{"formula": "K3VO4", "sg": "Imm2", "experiment": "K3VO4 (I-42m): volume 17.82 Å³/atom (diffraction)", "xc": "SG4", "volume [Å3/atom]": 19.9}
{"formula": "ordered Mg0.5Cd0.5S0.5Se0.5", "sg": "P3m1", "case": "biaxially strained by +1% in the (0001) plane", "xc": "GGA-PBEsol", "volume [Å3/atom]": 25.6}
{"formula": "BaAg2O2", "sg": "I41/amd", "xc": "r2SCAN+rVV10", "volume [Å3/atom]": 18.1}
{"formula": "GeSi6C", "sg": "R3m", "case": "[1-100] axis strained uniaxially by +1.6%", "xc": "DFT-LDA", "volume [Å3/atom]": 17.7}
{"formula": "V2Ru", "sg": "P-3m1", "xc": "HISS+SOC", "volume [Å3/atom]": 12.9}
{"formula": "Rh2O3(II)-type Ga2O3", "case": "biaxially strained by +1% in the (010) plane", "experiment": "unstrained Ga2O3 (C2/m): volume 10.44 Å³/atom (273 K, diffraction)", "xc": "r²SCAN", "volume [Å3/atom]": 9.5}
{"formula": "PbSnTe2", "sg": "R3m", "case": "[1-100] axis strained uniaxially by -2.4%", "xc": "r2SCAN+rVV10", "volume [Å3/atom]": 33.9}
{"formula": "VRu2Ga", "sg": "Fm-3m", "xc": "r²SCAN", "volume [Å3/atom]": 13.3}
{"formula": "ordered Mg0.25Zn0.75S0.75Se0.25", "sg": "Cm", "xc": "vdW-DF-C09", "volume [Å3/atom]": 20.9}
{"formula": "In2AlGaP3As", "sg": "Cm", "case": "+1% biaxial strain in the (010) plane", "xc": "MACE-MPA-0+D3(BJ) (machine-learned potential)", "volume [Å3/atom]": 23.9}
{"formula": "MgNaAgSnS4", "sg": "I-4", "xc": "HSE", "volume [Å3/atom]": 25.1}
{"formula": "ordered Cd0.25Zn0.75WO4", "sg": "P2", "xc": "PET-OMAD-S (machine-learned potential)", "volume [Å3/atom]": 11.3}
{"formula": "Ag2InSnSb2", "sg": "Cm", "xc": "r²SCAN", "volume [Å3/atom]": 23.9}
{"formula": "SrCaCdGa", "sg": "F-43m", "xc": "DFT-LDA", "volume [Å3/atom]": 26.2}
{"formula": "Li2CdSnTe4", "sg": "I-4", "xc": "PET-MAD-S 1.6+D3(BJ) (machine-learned potential)", "volume [Å3/atom]": 32.3}
{"formula": "Zr3MoW2Si3", "sg": "Amm2", "xc": "GGA-PBEsol", "volume [Å3/atom]": 16.4}
{"formula": "ordered SnSe0.25Te0.75", "sg": "R-3m", "xc": "SevenNet-0 (machine-learned potential)", "volume [Å3/atom]": 31.6}
{"formula": "CaReF6", "sg": "R-3", "case": "+1% biaxial strain in the (11-20) plane", "xc": "PET-OMat-S (machine-learned potential)", "volume [Å3/atom]": 19.1}
{"formula": "CdGaSbSe", "sg": "R3m", "case": "biaxially strained by -3% in the (0001) plane", "xc": "GGA-PBEsol", "volume [Å3/atom]": 27.1}
{"formula": "Zn2GeSiSb3As", "sg": "P1", "xc": "PET-OMAD-S (machine-learned potential)", "volume [Å3/atom]": 26.1}
{"formula": "BiNbO4", "sg": "Cmc21", "case": "[010] axis strained uniaxially by +2.25%", "experiment": "unstrained BiNbO4 (P-1): volume 13.55 Å³/atom (diffraction)", "xc": "rVV10", "volume [Å3/atom]": 14.4}
{"formula": "Sr2Au3Ge", "sg": "R-3m", "xc": "GGA-PBEsol", "volume [Å3/atom]": 21.9}
{"formula": "body-centered cubic V", "case": "b.c.c. input cell", "experiment": "volume 13.86 Å³/atom (diffraction)", "xc": "GGA-PBEsol", "volume [Å3/atom]": 13.0}
{"formula": "SrCdIn", "sg": "C2/m", "xc": "r²SCAN", "volume [Å3/atom]": 29.3}
{"formula": "Ti6O", "sg": "P-31m", "experiment": "volume 15.43 Å³/atom (diffraction)", "xc": "r2SCAN+rVV10", "volume [Å3/atom]": 15.1}
{"formula": "B3P2Sb", "sg": "Imm2", "xc": "GGA-PBEsol", "volume [Å3/atom]": 13.3}
{"formula": "Ir3Zn", "sg": "Cmmm", "xc": "mBEEF", "volume [Å3/atom]": 13.6}
{"formula": "YInO3", "sg": "P63/mmc", "experiment": "YInO3 (P63cm): volume 13.86 Å³/atom (diffraction)", "xc": "r2SCAN+rVV10", "volume [Å3/atom]": 14.0}
{"formula": "MgGeN2", "sg": "P63/mmc", "xc": "GGA-PBEsol", "volume [Å3/atom]": 13.8}
{"formula": "ordered Sn0.25Ge0.75S2", "sg": "P1", "xc": "GGA-PBEsol", "volume [Å3/atom]": 24.2}
{"formula": "Y2Ir2Cu", "sg": "Immm", "case": "[010] axis strained uniaxially by -4.5%", "xc": "GGA-PBEsol", "volume [Å3/atom]": 18.9}
{"formula": "Al3P2As", "sg": "Pmn21", "xc": "GGA-PBEsol", "volume [Å3/atom]": 21.2}